DFT results

Calculations on Mg2GaBiO6 (space group R3, #146) with HSE06 yield a V/N of 10.9 Å^3/atom.
Calculations on 2H-TaS2 (space group P63/mmc) with LDA yield a V/N of 17.9 Å^3/atom. As measured, it has a volume of 19.18 Å³/atom (diffraction).